First-principles data

Mg4Ag3AuSb4 (P-43m) by GGA-PBEsol → polycrystalline P-wave velocity 3.825 km s⁻¹, speed of sound (shear waves, polycrystal) 1.803 km s⁻¹, Debye temperature from elastic constants 213.9 K
LaZn3 (Pm-3m) by r²SCAN (remark: without LO-TO splitting) → highest-frequency Γ mode without LO–TO splitting 149 cm^-1
BeTe (F-43m) by r2SCAN+SOC → volume per atom 23 Å3/atom
wurtzite ZnS (P6_3mc), +1.6% [0001] uniaxial strain by HSE06@PBE → calculated direct gap Eg,dir 3.370 eV; vs lab value: unstrained ZnS (2H, P63mc): band gap = 3.91 eV (2 K, gap at Gamma)
NaLi2Sb (sodium lithium antimonide) (Fm-3m), P = 7.5 GPa by GGA-PBEsol → volume per atom 16 Å3/atom
B1 LiF, P = 6 GPa by GW (G0W0 from PBE) → calculated direct gap Eg,dir 14.58 eV; vs lab value: LiF (NaCl structure, Fm-3m) at ambient pressure: band gap = 13.6 eV
beta-PbF2, P = 20 GPa by PET-OMAD-S (machine-learned potential) → bulk modulus K 167 GPa; vs lab value: PbF2 (Fm-3m): bulk modulus = 64 GPa (neutron diffraction under pressure)
2H-Si, +1.5% [11-20] uniaxial strain by modified Tersoff (force field) → elastic strain energy 2.530 meV atom⁻¹, uniaxial stress (+ tensile, − compressive) 2.717 GPa
tetragonal PbTiO3 (P4mm), +2% biaxial strain in the (001) plane, other dimensions held by GGA-PBEsol (remark: doubtful) → average electron effective mass 0.86 m₀
CuZnO2 (copper zinc oxide) (I-42d) by GGA-PBEsol → formation energy -0.9 eV atom⁻¹
α-NiS, P = 10 GPa by r²SCAN → resistivity ρ at 300 K 34 μΩ-cm
rock-salt MgO, +0.8% [001] uniaxial strain by GGA-PBEsol → calculated direct gap Eg,dir 4.594 eV; vs lab value: unstrained MgO (Fm-3m): band gap = 7.67 eV (ground-state structure, not zinc-blende; at Γ)